First-principles data

PBE predicts that LiH (Fm-3m, cubic) (uniaxial strain ∥ [111]: -2%) has a volume per atom of 7.9 A^3/atom. When unstrained LiH (Fm-3m) is measured, the volume is 8.45 Å³/atom (diffraction).
LAK gives PtLi (P213, cubic) a calculated VBM–CBM gap of 0.00 eV.
PBE gives matlockite (PbFCl) (P4/nmm) (+3% biaxial strain in the (001) plane, other dimensions held) a mean nearest-neighbour distance of 2.801 Å, a shortest F–neighbor distance in the first coordination shell of 2.600 Å and a longest F–X distance (X = first-shell neighbor) of 2.600 Å.
WC predicts that In3Ga3N4As2 (P3m1) (+0.5% biaxial strain in the (10-10) plane) has an electronic density of states near the Fermi level (within about 0.4 eV) of 0.081 states/eV per atom.